{"compound": "Zr2InC MAX phase", "method": "r²SCAN+D4", "lattice parameter a [Å]": 3.357, "c [Å]": 14.998, "experiment": "a = 3.34, c = 14.91 Å (MAX phase)"}
{"compound": "ZrSe3 (zirconium selenide)", "space_group": "P2_1/m", "method": "HSE06", "lattice parameter a [Å]": 5.475, "b [Å]": 3.761, "c [Å]": 10.097, "interaxial angle β [°]": 97.01, "experiment": "a = 5.415, b = 3.753 Å (monoclinic quasi-1D ZrSe3, 300 K, powder XRD, on the paper's own axes)"}
{"compound": "L12 TmIn3", "method": "revTPSS", "atomic volume [Å³/atom]": 23, "experiment": "volume 22.10 Å³/atom (diffraction)"}
{"compound": "Sr3Cr2O8 (strontium chromium oxide)", "space_group": "R-3m", "method": "r²SCAN+D4", "lattice parameter a [Å]": 5.547, "c [Å]": 20.134, "experiment": "a = 5.572, c = 20.172 Å (trigonal R-3m, 300 K, powder XRD)"}
{"compound": "Ba3NiSb2O9", "space_group": "P63mc", "method": "r²SCAN+D3", "spin moment at the Ni site [μB]": 1.61}
{"compound": "antifluorite K2O", "method": "vdW-DF-cx", "atomic volume [Å³/atom]": 21, "experiment": "volume 22.22 Å³/atom (diffraction)"}
{"compound": "alpha-Cr2O3", "method": "PBE0", "total (electronic + ionic) dielectric constant": 10, "experiment": "static permittivity 13.3"}
{"compound": "zinc-blende CdTe", "space_group": "F-43m", "method": "MS2", "lattice parameter a [Å]": 6.506, "experiment": "a = 6.48 Å (β, cubic)"}
{"compound": "rock-salt RbBr", "method": "optB86b-vdW", "G (polycrystalline average) [GPa]": 7.13, "E_iso [GPa]": 18.4, "orientation-averaged Poisson's ratio": 0.294, "elastic stiffness c11 [GPa]": 38.5, "elastic stiffness c12 [GPa]": 3.1, "elastic stiffness c13 [GPa]": 3.1, "experiment": "shear modulus 6.5 GPa (polycrystal, 298 K), Young's modulus 16.71 GPa (NaCl structure, polycrystal, 298 K, Voigt-Reuss-Hill average of single-crystal constants, from single-crystal elastic constants), Poisson's ratio 0.297 (rock salt, single crystal, 300 K, Hill average of measured single-crystal constants, ultrasonic pulse), C11 31.57 GPa (NaCl structure, single crystal, 298 K, adiabatic, ultrasonic), C12 4.672 GPa (300 K)"}
{"compound": "FeB-type MnB", "method": "HSE06", "net magnetization [Bohr magnetons per atom]": 1.6, "experiment": "saturation moment per atom 0.96 μB"}
{"compound": "YMnO3 (yttrium manganese oxide)", "space_group": "P6_3cm", "method": "r²SCAN+rVV10", "calculated band gap [eV]": 1.0, "experiment": "optical gap 1.35 eV (powder, absorption edge)"}
{"compound": "RbSn2Br5", "space_group": "I4/mcm", "method": "LDA", "atomic volume [Å³/atom]": 29}
{"compound": "beta-CdTeO3", "method": "HSEsol", "E_f [eV/atom]": -1.1, "experiment": "CdTeO3 (amorphous): formation enthalpy -618 kJ/mol"}
{"compound": "orthorhombic LiCuVO4", "method": "r²SCAN0", "atomic volume [Å³/atom]": 10, "experiment": "volume 10.26 Å³/atom (diffraction)"}
{"compound": "CsSnI3", "space_group": "Pnma", "method": "revPBE+D3", "remark": "it relaxed far from the starting structure", "lattice parameter a [Å]": 8.735, "b [Å]": 12.406, "c [Å]": 8.586, "experiment": "a = 10.35, b = 4.763, c = 17.684 Å (300 K, X-ray diffraction, on the paper's own axes)"}
{"compound": "AuBe5-type ZrNi5", "space_group": "F-43m", "method": "HSE06", "E_f [eV/atom]": -0.3, "experiment": "formation enthalpy -209.9 kJ/mol (powder, calorimetry)"}
{"compound": "scacchite (MnCl2)", "space_group": "R-3m", "method": "PBEsol", "atomic volume [Å³/atom]": 24}
{"compound": "Ba2HgS5 (barium mercury sulfide)", "space_group": "Pnma", "method": "LAK", "E_f [eV/atom]": -1.3}
{"compound": "β-MnS", "method": "RPBE", "remark": "without LO-TO splitting", "highest Γ-point phonon frequency [cm-1]": 264, "experiment": "MnS (rock salt, Fm-3m): highest zone-centre phonon 185 cm⁻¹ (infrared reflectance)"}
{"compound": "BaGd2CuO5", "space_group": "Pnma", "method": "PBE", "atomic volume [Å³/atom]": 14, "experiment": "volume 14.16 Å³/atom (diffraction)"}
{"compound": "AgAsSe2", "space_group": "R-3m", "method": "PBE+D3", "E_f [eV/atom]": -0.1, "experiment": "AgAsSe2 (phase not stated): formation enthalpy -54.4 kJ/mol (298 K, EMF)"}
{"compound": "rock-salt KF", "system": "on the r2SCAN structure", "method": "r²SCAN with independent particles and G0W0's gap, where absorption reaches 1 per μm", "calculated optical (excitonic) gap [eV]": 10.66, "experiment": "band gap 11.0 eV"}
{"compound": "tetragonal TlInTe2", "space_group": "I4/mcm", "method": "r²SCANh", "lattice parameter a [Å]": 8.648, "c [Å]": 7.276, "experiment": "a = 8.494 Å"}
{"compound": "smithsonite (ZnCO3)", "method": "optB88-vdW", "atomic volume [Å³/atom]": 10, "experiment": "volume 9.39 Å³/atom (diffraction)"}
{"compound": "O'3-NaNiO2", "space_group": "C2/m", "method": "LAK", "net magnetization [Bohr magnetons per atom]": 0.2}
{"compound": "diaspore (AlO(OH))", "space_group": "Pnma", "method": "rVV10", "elastic stiffness c33 [GPa]": 250, "elastic stiffness c44 [GPa]": 89.8, "elastic stiffness c66 [GPa]": 116}
{"compound": "tremolite Ca2Mg5Si8O22(OH)2", "method": "BLYP", "E_f [eV/atom]": -2.8, "experiment": "formation enthalpy -12359 kJ/mol (tremolite, 298 K)"}
{"compound": "Ba2In2Se5 (barium indium selenide)", "space_group": "Pbca", "method": "PBE", "calculated lowest direct bandgap [eV]": 1.39}
{"compound": "cubic KTaO3", "method": "PBEsol", "remark": "without LO-TO splitting", "highest Γ-point phonon frequency [cm-1]": 527, "experiment": "highest zone-centre phonon 546 cm⁻¹ (single crystal, 300 K, hyper-Raman scattering)"}
{"compound": "wurtzite InN", "space_group": "P6_3mc", "method": "HSE06", "c [Å]": 5.699, "experiment": "a = 3.54, c = 5.705 Å (hexagonal)"}
{"compound": "RuIn3 intermetallic", "space_group": "P4_2/mnm", "method": "optB88-vdW", "lattice parameter a [Å]": 7.079, "c [Å]": 7.352, "experiment": "a = 7.003, c = 7.247 Å (diffraction)"}
{"compound": "BaNd2Ti3O10 (barium neodymium titanium oxide)", "space_group": "P2_1/m", "method": "revPBE+D3", "atomic volume [Å³/atom]": 13, "experiment": "volume 12.99 Å³/atom (diffraction)"}